First-principles data

| Crystal | Space group | Case | Functional | Remark | Atomic volume [Å3/atom] | experimental value |
|---|---|---|---|---|---|---|
| triclinic Fe₄Sb₅O₁₃ | P-1 | - | HISS | not the ground state | 14.7 | - |
| orthorhombic Ni₅RuWNb | Pmm2 | -3% biaxial strain in the (001) plane | PET-OMat-S (machine-learned potential) | - | 12.3 | - |
| tetragonal Sr₂SiO₄ | I4/mmm | - | rigid-ion Morse (force field) | - | 12.5 | - |
| cubic Al₄Rh₄Ir₄In₃Cd | P-43m | - | PBEsol | - | 14.8 | - |
| monoclinic CuPt | C2 | -3.6% biaxial strain in the (100) plane | EAM (force field) | - | 12.3 | - |
| tetragonal Al₈Au | I4/mmm | +0.75% biaxial strain in the (100) plane | PBEsol | - | 16.3 | - |
| rhombohedral Al₇P₂As₃Bi₂ | R3m | - | r²SCAN | - | 24.5 | - |
| tetragonal Cu₃Hg₅ | P4/mmm | - | MACE-MPA-0 (machine-learned potential) | - | 18.8 | - |
| monoclinic AlCuPt₂ | P2/m | - | OFR2 | - | 14.0 | - |
| trigonal CoMgK₂H₆ | P-3m1 | - | PBEsol | - | 13.7 | - |
| Ir2Sn2SeS | Pc | - | SevenNet-0 (machine-learned potential) | - | 20.0 | - |
| hexagonal MoTa₂S₄Se₂ | P-6m2 | -1.5% biaxial strain in the (0001) plane | r²SCAN+rVV10 | - | 20.0 | - |
| SnO2 | Fd-3m | - | BLYP | - | 16.5 | SnO2 (P42/mnm): volume = 11.92 Å³/atom (diffraction) |
| orthorhombic TiMnAgS₄ | Imma | -1.5% biaxial strain in the (001) plane | PBEsol | - | 18.1 | - |
| tetragonal GaCo₂Mn₄Si | P-4m2 | +1.2% biaxial strain in the (001) plane | PBEsol | doubtful | 11.1 | - |
| tetragonal Pt₈Ti | I4/mmm | +1% uniaxial strain along [001] | GFN1-xTB (tight binding) | - | 16.8 | unstrained Pt8Ti (I4/mmm): volume = 14.96 Å³/atom (diffraction) |
| rhombohedral Sn₂Pb₃SSe₄ | R3m | -1.5% biaxial strain in the (0001) plane | PBEsol | - | 26.6 | - |
| tetragonal NiV | P4/nmm | - | r²SCAN-L | - | 12.0 | - |
| orthorhombic Sn₄Pd | Ccce | +2% uniaxial strain along [100] | MS1 | doubtful: the cell may not be fully relaxed | 23.8 | unstrained Sn4Pd (Ccce): volume = 23.55 Å³/atom (diffraction) |
| cubic Zn₂AgSc | Fm-3m | - | r²SCAN | - | 16.5 | - |
| Ti3RuCoCu | I4/mmm | -0.75% biaxial strain in the (001) plane | PBEsol | - | 13.5 | - |
| hexagonal CdTa₄C₂As | P-6m2 | - | PBEsol | - | 14.6 | - |
| tetragonal In₃MgBa | I-4m2 | - | SevenNet-0 (machine-learned potential) | - | 30.6 | - |
| PbZrO3 | P21/m | +1.2% uniaxial strain along [010] | PET-OMAD-S (machine-learned potential) | - | 13.7 | unstrained PbZrO3 (Pbam): volume = 14.27 Å³/atom (100 K, diffraction) |
| ScAuIn5 | P4/mmm | - | PBEsol | - | 22.9 | - |
| HoSH | P-6m2 | - | PBEsol | - | 14.2 | - |
| monoclinic Ru₆AgCo | P2/m | - | r²SCAN | - | 13.8 | - |
| monoclinic Ag₄Pd₂Ti | C2/m | +1% uniaxial strain along [010] | EAM (force field) | doubtful: it relaxed to a cell whose proportions differ from the given one's by over 8% | 16.5 | - |
| rhombohedral ZnFe₆Si | R-3m | - | PBEsol | - | 11.0 | - |
| monoclinic TeSO₄ | C2/c | at 8 GPa | HSE06+D3 | - | 14.0 | - |
| antifluorite Mg₂Si | - | - | TM | - | 20.7 | volume = 21.22 Å³/atom (diffraction) |
| trigonal AlIn₂N₂Sb | P-3m1 | - | PBEsol | - | 15.4 | - |